Task: estimate the LDA result for a neutral Mo vacancy (next to 3 S, 2 Se and 1 Te) in Mo4S3Se4Te (space group Pm) (simulation box of 24 atoms).
Answer: theoretical largest spacing between adjacent energy levels near the Fermi level 0.239 eV and theoretical occupied-unoccupied gap 0.239 eV

Task: estimate the PBE0 result for Zn3Pb5O8 (space group P4mm).
Answer: theoretical largest spacing between adjacent energy levels near the Fermi level 2.435 eV and theoretical occupied-unoccupied gap 2.435 eV

Task: estimate the PBE0@PBE result for a neutral O vacancy (2-fold site) in ZrO2 (zirconia) (space group Pnma) (simulation box of 24 atoms).
Answer: theoretical largest spacing between adjacent energy levels near the Fermi level 3.981 eV and theoretical occupied-unoccupied gap 2.960 eV
When undoped ZrO2 (phase not stated) is measured, the band gap is 5.8 eV.

Q: What does HSE06@PBE give for In2GaAlO6 (space group P-6m2)?
A: The theoretical largest spacing between adjacent energy levels near the Fermi level is 3.188 eV and the theoretical occupied-unoccupied gap is 3.188 eV.

Task: estimate the WC result for N at the O position (site 5 of 5) in matteuccite (NaH3SO5) (dopant: N, 10%).
Answer: theoretical largest spacing between adjacent energy levels near the Fermi level 3.340 eV and theoretical occupied-unoccupied gap 2.058 eV

Task: estimate the HSE06 result for a neutral Na-on-Br antisite defect in Na2ClBr (space group R-3m) (simulation box of 28 atoms).
Answer: theoretical largest spacing between adjacent energy levels near the Fermi level 4.067 eV and theoretical occupied-unoccupied gap 2.084 eV

Q: What does HSE06@PBE give for Ga2PAs (space group P3m1)?
A: The theoretical largest spacing between adjacent energy levels near the Fermi level is 1.433 eV and the theoretical occupied-unoccupied gap is 1.433 eV.
In the lab, Ga2PAs (alloy, F-43m) shows a band gap of 2.0 eV (300 K).

Task: estimate the PBE+D3 result for a neutral B vacancy in cristobalite-type BPO4 (space group I-4) (48-atom cell).
Answer: theoretical largest spacing between adjacent energy levels near the Fermi level 6.309 eV and theoretical occupied-unoccupied gap 0.861 eV

Task: estimate the HSE06@PBE result for MgZn4O5 (space group Cm).
Answer: theoretical largest spacing between adjacent energy levels near the Fermi level 2.903 eV and theoretical occupied-unoccupied gap 2.903 eV
As measured, Mg0.2Zn0.8O (wurtzite, P63mc) has a band gap of 3.58 eV (film, 300 K, UV-Vis transmittance and reflectance).

Task: estimate the r²SCAN result for a neutral Sb vacancy in half-Heusler ScNiSb (space group F-43m) (48-atom cell).
Answer: theoretical largest spacing between adjacent energy levels near the Fermi level 0.218 eV and theoretical occupied-unoccupied gap 0.000 eV
As measured, undoped ScNiSb (F-43m) has a band gap of 0.38 eV (Arrhenius fit of resistivity).

Task: estimate the rev-vdW-DF2 result for a neutral Se vacancy in 2H-molybdenum diselenide (simulation box of 24 atoms).
Answer: theoretical largest spacing between adjacent energy levels near the Fermi level 0.248 eV and theoretical occupied-unoccupied gap 0.248 eV
Measurements on MoSe2 (P63/mmc) find a band gap of 1.1 eV (n-type).

Task: estimate the r²SCAN0 result for a neutral O interstitial in MgZn2O3 (space group P6_3mc) (simulation box of 36 atoms).
Answer: theoretical largest spacing between adjacent energy levels near the Fermi level 4.199 eV and theoretical occupied-unoccupied gap 4.199 eV
As measured, MgZn2O3 (alloy, P63mc) has a band gap of 3.99 eV (film, optical transmission).

Q: What does PBE+D4 give for a neutral Si vacancy in willemite-II Si3N4 (space group I-43d) (28-atom cell)?
A: The theoretical largest spacing between adjacent energy levels near the Fermi level is 3.370 eV and the theoretical occupied-unoccupied gap is 0.000 eV.
Experimentally, undoped Si3N4 (amorphous) has a band gap of 5.0 eV (stoichiometric).

Q: What does HSE06 give for a neutral Bi vacancy in a sheet of BiInBr6 (+2.4% in-plane biaxial strain, 32-atom supercell) (remark: doubtful)?
A: The theoretical largest spacing between adjacent energy levels near the Fermi level is 2.176 eV.

Q: What does vdW-DF-cx give for Ge substituting for In in Zn3InGaO6 (space group R3m) (1 in 4)?
A: The theoretical largest spacing between adjacent energy levels near the Fermi level is 0.693 eV and the theoretical occupied-unoccupied gap is 0.000 eV.
When Zn3InGaO6 (amorphous) is measured, the optical gap is 2.95 eV (298 K, nominal target composition, film Zn content differs, Tauc plot).

Q: What does HSE06@PBE give for K2TaNbO6 (space group Fm-3m)?
A: The theoretical largest spacing between adjacent energy levels near the Fermi level is 3.645 eV and the theoretical occupied-unoccupied gap is 3.645 eV.
When KTa0.5Nb0.5O3 (alloy) is measured, the band gap is 3.6 eV.

Task: estimate the LDA result for a neutral Mg vacancy in MgNiO2 (space group R-3m) (simulation box of 28 atoms).
Answer: theoretical largest spacing between adjacent energy levels near the Fermi level 0.430 eV and theoretical occupied-unoccupied gap 0.000 eV

Task: estimate the PBEsol result for Ag at the Cd position in Cd2AsP3 (space group C2) (site fraction 1/8).
Answer: theoretical largest spacing between adjacent energy levels near the Fermi level 0.559 eV and theoretical occupied-unoccupied gap 0.000 eV

Q: What does LAK give for CaMgF4 (space group P4/mmm)?
A: The theoretical largest spacing between adjacent energy levels near the Fermi level is 6.971 eV and the theoretical occupied-unoccupied gap is 6.971 eV.

Task: estimate the PBE+D3 result for a neutral Li vacancy (next to 1 Bi, 10 Li and 3 Sb) in Li6SbBi (space group R-3m) (-0.5% biaxial strain in the (0001) plane (cubic {111}), 32-atom supercell).
Answer: theoretical largest spacing between adjacent energy levels near the Fermi level 0.424 eV and theoretical occupied-unoccupied gap 0.000 eV

Q: What does PBE+D3(BJ) give for Ga3AlP4 (space group P-4m2)?
A: The theoretical largest spacing between adjacent energy levels near the Fermi level is 1.628 eV and the theoretical occupied-unoccupied gap is 1.628 eV.

Task: estimate the r²SCANh result for Ta2O5 (tantalum pentoxide) (space group Pmmn).
Answer: theoretical largest spacing between adjacent energy levels near the Fermi level 3.444 eV and theoretical occupied-unoccupied gap 3.444 eV
When Ta2O5 (Amm2) is measured, the band gap is 4.0 eV (powder, diffuse reflectance).

Task: estimate the r²SCAN result for an ultrathin sheet of Ge2SSe.
Answer: theoretical largest spacing between adjacent energy levels near the Fermi level 1.277 eV and theoretical occupied-unoccupied gap 1.277 eV

Task: estimate the PBE+D3(BJ) result for Br at the S position (next to 1 Pt and 2 Sn) in SnPtS4 (space group P2/m) (site fraction 1/16) (remark: doubtful).
Answer: theoretical largest spacing between adjacent energy levels near the Fermi level 0.523 eV

Q: What does PBE give for α-PbO2-type SnO2 (space group Pbcn)?
A: The theoretical largest spacing between adjacent energy levels near the Fermi level is 0.996 eV and the theoretical occupied-unoccupied gap is 0.996 eV.
Measurements on SnO2 (Pbcn) find a band gap of 3.74 eV (film, optical transmission).

Q: What does HSE06@PBE give for a neutral S-on-Se antisite defect in Ga4SeS3 (space group Imm2) (simulation box of 32 atoms)?
A: The theoretical largest spacing between adjacent energy levels near the Fermi level is 2.132 eV and the theoretical occupied-unoccupied gap is 2.132 eV.

Q: What does HSE06 give for a neutral Ga-on-Sc antisite defect in Sc2InGaO6 (space group P-3m1) (simulation box of 30 atoms)?
A: The theoretical largest spacing between adjacent energy levels near the Fermi level is 3.723 eV and the theoretical occupied-unoccupied gap is 3.723 eV.

Task: estimate the PBE0@PBE result for GaAlO3 (space group Cm).
Answer: theoretical largest spacing between adjacent energy levels near the Fermi level 5.725 eV and theoretical occupied-unoccupied gap 5.725 eV
In the lab, GaAlO3 (alloy, R-3c) shows a band gap of 6.45 eV (film, XPS energy-loss onset).

Task: estimate the PBE0 result for In at the Ti position in HfTiO4 (hafnium titanate) (space group Pmc2_1) (site fraction 1/4).
Answer: theoretical largest spacing between adjacent energy levels near the Fermi level 3.901 eV, theoretical occupied-unoccupied gap 1.760 eV, net spin magnetic moment per cell 1 μ_B and largest local magnetic moment (spin contribution) 0.561 μ_B
As measured, HfTiO4 (orthorhombic, Pbcn) has an optical gap of 3.42 eV (nanostructure, nanocrystalline sputtered film, allowed indirect transition, optical transmission).

Q: What does vdW-DF-cx give for Ga3Al2As5 (space group Cm)?
A: The theoretical largest spacing between adjacent energy levels near the Fermi level is 0.809 eV and the theoretical occupied-unoccupied gap is 0.809 eV.
As measured, Al0.40Ga0.60As (alloy, F-43m) has a band gap of 1.92 eV (film, 296 K, band-edge photoluminescence peak energy, composition by AES).

Q: What does HSE06@PBE give for YSi2TaO8 (space group I-4m2)?
A: The theoretical largest spacing between adjacent energy levels near the Fermi level is 5.318 eV and the theoretical occupied-unoccupied gap is 5.318 eV.

Q: What does RPBE give for a neutral Ba interstitial in BaTiO3 (space group Pm) (30-atom cell)?
A: The theoretical largest spacing between adjacent energy levels near the Fermi level is 2.062 eV and the theoretical occupied-unoccupied gap is 0.000 eV.
When BaTiO3 (P4mm) is measured, the band gap is 3.3 eV (n-type).